According to HSE06@PBE, wurtzite zinc monosulfide [No. 186] (under biaxial strain of -2% in the (11$\bar{2}$0) plane) has a theoretical direct band gap of 3.562 eV. As measured, unstrained ZnS (2H, P63mc) has a band gap of 3.91 eV (2 K, gap at Gamma).
According to PBEsol, B6P [R-3m] has a theoretical direct band gap of 2.420 eV.
According to HSE06@PBE, CuAu-ordered InGaP2 [P-4m2] (-1% biaxial strain in the (001) plane) has a theoretical direct band gap of 1.791 eV. Measurements on unstrained InGaP2 (alloy, F-43m) find a band gap of 1.9 eV (295 K).
At the PBEsol level, delafossite CuGaO2 [R-3m] (at 5 GPa) shows a theoretical direct band gap of 1.802 eV. In the lab, CuGaO2 (Pna21) shows an optical gap of 1.47 eV (at an unstated temperature, by diffuse reflectance, on a powder).